Calculated properties

Within PBE+D3, In<sub>2</sub>GaAlO<sub>6</sub> in P-6m2 (remark: doubtful: it includes the strain energy of another functional's geometry) is found to have a formation energy of -2.01 eV per atom. An isolated sheet of SnNBr was studied in HSE06, where its ionization energy equals 7.05 eV. Within PBEsol, BaMn<sub>2</sub>Sb<sub>2</sub> in I4/mmm (under uniaxial strain of +1.2% in the [110] direction) (remark: not the ground state) is found to have a mean transverse strain of -0.449 %. Within LDA, Fe<sub>2</sub>NF in P-4m2 (pressurized to 5 GPa) is found to have a volume of 9.1 Å³ per atom. Within HSE06@PBE, an isolated sheet of Ge<sub>2</sub>S<sub>3</sub>Se is found to have a theoretical band gap of 0.91 eV. Bi<sub>3</sub>TiAl<sub>2</sub>O<sub>9</sub> in P4/mmm was studied in WC (remark: doubtful), where its density of states within about 0.4 eV of the Fermi level equals 0.181 states/eV per atom. Co<sub>2</sub>MoVSb<sub>4</sub> in P-6m2 was studied in PET-OMat-S (machine-learned potential), where its volume equals 18.5 Å³ per atom. Within LDA, Zn<sub>5</sub>S<sub>3</sub>Se<sub>2</sub> in R3m is found to have a lattice constant a of 3.825 Å, a lattice constant c of 47.01 Å, a density of 4.860 g/cm³, a mean distance to the nearest neighbour of 2.327 Å, a shortest distance from Se to its first shell of neighbours of 2.378 Å and a longest distance from Se to its first shell of neighbours of 2.415 Å. Within PET-MAD-S 1.6 (machine-learned potential), Ti<sub>3</sub>AlGe<sub>2</sub> in P6<sub>3</sub>/mmc is found to have a shear modulus (Hill average) of 39.38 GPa, a Young's modulus (Hill average) of 104.8 GPa, an elastic constant C11 of 119.6 GPa, an elastic constant C12 of 88.28 GPa, an elastic constant C13 of 92.14 GPa and an elastic constant C33 of 153.3 GPa. Within PBE, ZrWC<sub>2</sub> in P-6m2 ((0001) plane strained biaxially by -1.2%) is found to have a theoretical band gap of 0.00 eV. MnCu<sub>3</sub> in Cmmm (under uniaxial strain of -0.75% in the [010] direction) was studied in PBE (remark: not the ground state), where its theoretical band gap equals 0.00 eV. Within PBE, B2 ZrCu ((001) plane strained biaxially by -1.5%) (remark: doubtful) is found to have an energy relative to the unstrained cell of 0.714 meV/atom and a mean in-plane stress, positive in tension of -0.774 GPa. Within RPBE, C15 ZrMn<sub>2</sub> (remark: doubtful: it includes the strain energy of another functional's geometry) is found to have a formation energy of -0.17 eV per atom. When ZrMn2 (P63/mmc) is measured, the formation enthalpy is -74.1 kJ/mol (powder, high-temperature direct synthesis calorimetry). Within PET-OMat-S+D3(BJ) (machine-learned potential), Cd<sub>2</sub>HgSeTe<sub>2</sub> in P3m1 is found to have a volume of 32.8 Å³ per atom. Within PBE, Mg3Ru2 in P4132 (+1% biaxial strain in the (001) plane) is found to have a volume of 17.0 Å³ per atom. When unstrained Mg3Ru2 (P4132) is measured, the volume is 16.63 Å³/atom (diffraction). Within LDA, Sn<sub>4</sub>S<sub>5</sub>Se<sub>3</sub> in Cm is found to have an electron effective mass of 0.35 electron masses. Within PET-OMat-S (machine-learned potential), Be2CuZnAl2 in Pm is found to have a formation energy of 0.13 eV per atom. Within r2SCAN, LiAuSb in P4/nmm ((100) biaxial strain, ε<sub>∥</sub> = -3%, ε<sub>⊥</sub> = 0) is found to have a theoretical band gap of 0.00 eV. Within LDA, TaN in P6<sub>3</sub>/mmc (remark: doubtful) is found to have a mean Fermi velocity of 4.560 10⁵ m/s. Within PBEsol, Al<sub>2</sub>NP in P3m1 ((0001) biaxial strain, ε<sub>∥</sub> = +2%, ε<sub>⊥</sub> = 0) is found to have an energy relative to the unstrained cell of 9.088 meV/atom and a mean in-plane stress, positive in tension of 4.758 GPa. Within r2SCAN, PdPtGeSi in Pm (under uniaxial strain of -1.2% in the [001] direction) is found to have a longest distance from Ge to its first shell of neighbours of 2.931 Å and a mean transverse strain of 0.414 %. CsPbI<sub>2</sub>Br perovskite in P4/mmm was studied in PBEsol, where its electron effective mass equals 0.15 electron masses. Within PBE, a sheet of CdSiS3 (remark: doubtful) is found to have a work function of 5.01 eV. Within PBEsol, PbGe3Se4 in Cm (-2% biaxial strain in the (010) plane) is found to have a volume of 22.9 Å³ per atom.